Simulation summary

Task: estimate the r2SCANh result for wurtz-stannite AgCd2GaS4.
Answer: formation energy from the elements -0.8 eV/atom

Q: What does r²SCAN give for fcc In(331) surface?
A: The workfunction is 4.0 eV.
Experiment gives In (I4/mmm) a work function of 4.12 eV.

Q: What does the study of a defect in HSE06 (with r2SCAN's lattice and size correction) give for interstitial Pb in Pb2ZrTiO6 in I4mm?
A: The donor ionisation energy EC − ED calculated with HSE06 is 0.47 eV and the deepest defect transition level measured from the nearer of the VBM and CBM (HSE06) is 1.57 eV.

Q: What does r2SCAN+rVV10 give for RbBC4N4 in I41/a?
A: The formation energy from the elements is 0.2 eV/atom.

Task: estimate the rev-vdW-DF2 result for PtSe4 in P21/c.
Answer: formation energy from the elements -0.2 eV/atom

Q: What does r2SCAN+rVV10 give for La3MgBi5(30-34) surface in P6_3/mcm, No. 193?
A: The workfunction is 4.0 eV.

Task: estimate the r²SCAN result for beta-SnSe in Cmcm, No. 63.
Answer: r2SCAN high-frequency relative permittivity 21.94
Measurements on SnSe (Pnma) find an electronic permittivity of 16 (single crystal, along c, 295 K, far-infrared reflectance).

Task: estimate the r²SCAN result for La3AuSi3 in Imm2, No. 44.
Answer: volume 25 A^3/atom

Task: estimate the r²SCAN result for BaCu2As2 in I4/mmm, No. 139.
Answer: K0 63 GPa

Task: estimate the a learned potential, on slabs that it relaxed and DFT didn't result for La5C2Cl9 in P-1, No. 2.
Answer: average surface energy of the equilibrium crystal shape from slabs relaxed with a machine-learned potential rather than DFT 0.509 J m-2, area fraction of the dominant facet family in the Wulff shape (MLIP-relaxed slabs, no DFT relaxation) 14 %, Wulff shape flatness (MLIP-relaxed slabs, no DFT relaxation) 1.16, elongation of the Wulff construction from slabs optimized with a machine learning interatomic potential but not with DFT 1.22 and equilibrium morphology sphericity (slabs optimised by ML potential, not by DFT) 0.93

Task: estimate the r²SCAN result for the (11-21) surface of LaPt2B in P6222.
Answer: specific surface energy 1.3 J m-2

Q: What does band alignment in G0W0 (on r2SCAN's bands) give for Cd5OS4(100) surface in I-4m2, No. 119 (atoms: as cut)?
A: The E_vac − E_VBM at the G0W0 level is 6.33 eV and the electron affinity from one-shot GW is 4.40 eV.

Task: estimate the r²SCAN result for Ni2ZrGe in Pnma.
Answer: theoretical E_gap 0.0 eV

Task: estimate the r²SCAN result for Sc2RhGa in P4/mmm, No. 123.
Answer: shear modulus μ 43 GPa and Young's modulus E 113 GPa

Task: estimate the r2SCAN+rVV10 result for Ta5Re in P4/mmm, No. 123.
Answer: formation energy from the elements -0.2 eV/atom

Q: What does HSE06 give for Lu2Si2O7 in C2/m?
A: The theoretical minimum direct band gap is 6.51 eV, the theoretical band gap including spin-orbit coupling is 6.51 eV, the D_calc is 6.20 g/cm3 and the E_compound − E_competing phases is -19 meV per atom.
In the lab, Lu2Si2O7 (C2/m) shows an optical gap of 7.15 eV (10 K, exciton peak in synchrotron VUV luminescence excitation) and a density of 6.23 g/cm³ (thortveitite type, monoclinic).

Task: estimate the RPBE result for HfTaB4(0001) surface in P6/mmm, No. 191 (slab: large).
Answer: RPBE-calculated hydrogen adsorption energy ΔE_H* -0.98 eV

Task: estimate the r²SCAN result for Ba4Hf3O10(001) surface in I4/mmm, No. 139.
Answer: specific surface energy 0.6 J m-2

Q: What does r²SCAN give for BaRu3Sn6 in Cmcm, No. 63?
A: The D_calc is 8.00 g/cm3, the E_compound − E_competing phases is -4 meV per atom, the crystal binding energy relative to isolated atoms is 4.36 eV/atom and the DOS at the Fermi level is 0.41 per eV per atom.

Q: What does r²SCAN give for Y16Bi15WO48 in R3?
A: The formation energy from the elements is -2.5 eV/atom.

Q: What does r²SCAN give for CoIr3(111) surface in I4/mmm, No. 139?
A: The workfunction is 5.0 eV.

Task: estimate the r²SCAN result for alpha-Zr2N2S(20-21) surface.
Answer: specific surface energy 1.3 J m-2

Task: estimate the r²SCAN result for Zr2AlC MAX phase.
Answer: elongation ratio of the Wulff shape 1.15, flatness of the crystal's equilibrium form 1, surface area fraction of the dominant form on the equilibrium crystal shape 42 %, average surface energy γ_avg of the Wulff particle 1.866 J m-2, nanoparticle formation energy (size 5 nm) -0.485 eV/atom and particle sphericity from the Wulff construction 0.94

Q: What does r²SCAN give for GdHO in F-43m, No. 216?
A: The shear modulus μ is 74 GPa and the Young's modulus E is 187 GPa.